At the WC level, a Si_P center in HfPN3 in Amm2, No. 38 (1-in-6 replacement) shows a calculated width of the largest electronic gap close to EF of 0.860 eV and a calculated HOMO-LUMO energy gap ΔEHL of 0.000 eV.
At the HSE06@PBE level, Bi2Al4O9 in Pbam shows a calculated width of the largest electronic gap close to EF of 4.049 eV and a calculated HOMO-LUMO energy gap ΔEHL of 4.049 eV.
At the revPBE+D3 level, rock-salt BaS(1 1 0) (d_slab = 6.7 Å) shows a surface formation energy of 0.9 J m-2.
According to DFT-PBE, cubic CoGe(0 0 1) (d_slab = 9.3 Å) has a surface formation energy of 1.3 J m-2.
At the HSE06@PBE level, a (111) film of Rb2S (about 9 Å thick, with K for the outermost Rb) shows a VBM depth below vacuum of 4.0 eV.
According to DFT-PBE, YSc2N3(0 1 0) in Immm, No. 71 (d_slab = 7.0 Å) has a VBM depth below vacuum of 3.3 eV.
At the DFT-PBE level, Mo6GaAs in Pm-3, No. 200 shows an a-axis length of 4.958 Å.
At the AM05 level, a Sn_Bi center in zinc-blende GaBi (1-in-16 replacement) (remark: doubtful: it includes the strain energy of another functional's geometry) shows an energy of substitution of 0.0 eV.
At the DFT-PBE level, Nb2AsP(0 1 0) in Imm2, No. 44 (d_slab = 5.2 Å) shows a surface formation energy of 2.5 J m-2.
At the DFT-PBEsol level, a V_Hf[0] center (14-fold site) in Hf2Mn in Fd-3m, No. 227 (cell size N_atoms = 24) shows an average displacement of first-nearest-neighbor atoms away from the defect site of 0.013 Å and a largest atomic shift in the host crystal of 0.183 Å.
At the vdW-DF-cx level, Ta2SeS4 in C2/m, No. 12 shows a mean density of states in a window of roughly ±0.4 eV centred on EF of 0.350 states/eV per atom and an enthalpy of mixing ΔH_mix from the C2/m end members Ta2S5 and Ta2Se5 of -11.42 meV atom⁻¹.
According to MACE-MPA-0 (machine-learned potential), a V_O[0] center (site 4 of 6) in MgZn5O6 in P3m1, No. 156 (36-atom supercell, referenced to the pure elements) has an E_form of 4.3 eV.
At the DFT-PBE level, the (10-10) surface of MoN in P63/mmc (7.4 Å film) shows a surface formation energy of 2.0 J m-2.
At the DFT-PBEsol level, In2GaPSb2(0 1 0) in Imm2, No. 44 (d_slab = 20.0 Å) shows a work function φ of 4.5 eV.
At the DFT-PBE level, CdSbGaS4 in C2 shows a calculated band gap of 1.2 eV.
At the PBE+D3(BJ) level, an Al_In center (site 1 of 2) in InGa2N3 in Cm, No. 8 (1-in-4 replacement) (remark: doubtful: it includes the strain energy of another functional's geometry) shows an energy of substitution of -3.0 eV.
According to DFT-PBEsol, Sn3PbSi4C5Ge3 in Pm, No. 6 has a ΔHf of 0.5 eV/atom.
According to WC, zinc-blende InP(1 1 0) in F-43m, No. 216 (d_slab = 14.5 Å) has a VBM depth below vacuum of 5.2 eV. Experiment gives the (110) surface of InP (F-43m) an ionisation energy of 5.85 eV ((110) face, photoemission).
According to DFT-PBEsol, NiAs-type FeTe(11-20) (d_slab = 4.0 Å) has a work function φ of 4.4 eV. Measurements on FeTe (P4/nmm) find a work function of 4.43 eV (film, 10 layers, (001) face, UPS).
According to DFT-PBEsol, In3Al2P5(11-20) in R3m, No. 160 (d_slab = 6.1 Å) has a mean nearest-neighbour distance of 2.432 Å, a geometric slab thickness excluding atomic radii of 4.679 Å and a separation of the closest pair of atoms of 2.318 Å.
At the DFT-PBEsol level, Ga5PAs4(11-20) in R3m, No. 160 (d_slab = 6.0 Å) shows a mean nearest-neighbour distance of 2.412 Å, a geometric slab thickness excluding atomic radii of 4.507 Å and a separation of the closest pair of atoms of 2.321 Å.
At the DFT-r2SCAN level, the (11-20) surface of InAlAsSb in P3m1 (8.6 Å film) shows a VBM depth below vacuum of 5.3 eV.
At the DFT-PBE level, a neutral In vacancy in CuZn2InSe4 in I-42m (32-atom cell, from the pure elements) (remark: doubtful: it includes the strain energy of another functional's geometry) shows an E_form of 2.5 eV.
At the DFT-PBE level, Pt5Au3 in I4/mmm, No. 139 shows a mean density of states in a window of roughly ±0.4 eV centred on EF of 0.908 states/eV per atom and an ω_max(Γ) of the simulation cell of 175.2 cm^-1.